monoclinic Nb$_3$VS$_{10}$ (Pm, monoclinic); r²SCAN+D3(BJ); volume 22.4 Å³ per atom
rhombohedral Ga$_4$NAs$_2$P (R3m, rhombohedral); PET-OMat-S (machine-learned potential); volume 19.9 Å³ per atom
trigonal Cd$_5$HgS$_6$ (P31m, trigonal); r²SCAN+D3(BJ)-ATM; volume 25.2 Å³ per atom
tetragonal YTa$_2$Ru$_3$ (P4/mmm, tetragonal); HSE; volume 17.2 Å³ per atom
monoclinic C$_2$H$_3$AuClN (P2$_1$/m, monoclinic); LDA; volume 11.9 Å³ per atom
orthorhombic Mg$_4$YSc$_3$Ir$_2$ (Amm2, orthorhombic); MS-B86bl; volume 22.1 Å³ per atom
monoclinic ordered CuAlSe$_{0.5}$S$_{1.5}$ (C2, monoclinic); r²SCAN+D3(BJ)-ATM; volume 18.9 Å³ per atom
MgZnO2 (Pmmn), +1% biaxial strain in the (100) plane; PET-MAD-S 1.6 (machine-learned potential); volume 9.7 Å³ per atom
rhombohedral LiAuH$_2$ (R$\bar{3}$m, rhombohedral), -3% uniaxial deformation along [11$\bar{2}$0]; MACE-MPA-0 (machine-learned potential); volume 11.0 Å³ per atom
cubic VWTaRu (F$\bar{4}$3m, cubic); PET-OMAD-S (machine-learned potential); volume 14.8 Å³ per atom
K2Na2SeTe (P4mm); PET-OMAD-S (machine-learned potential); volume 31.2 Å³ per atom
K2H2Te (C2/c); LDA; volume 24.7 Å³ per atom
Cu4Zn2SiGeSe5S3 (P1); PET-OMat-S (machine-learned potential); volume 20.8 Å³ per atom
YZnIn2 (C2/m); GGA-PBEsol; volume 21.7 Å³ per atom
tetragonal CuPS$_3$ (P4$_2$/mnm, tetragonal), at a pressure of 8 GPa; r²SCAN; volume 17.5 Å³ per atom
L10 IrMn (P4/mmm, tetragonal), +1.5% uniaxial deformation along [001]; SevenNet-l3i5 (machine-learned potential); volume 13.1 Å³ per atom [experiment: unstrained IrMn (P4/mmm): volume = 13.53 Å³/atom (diffraction)]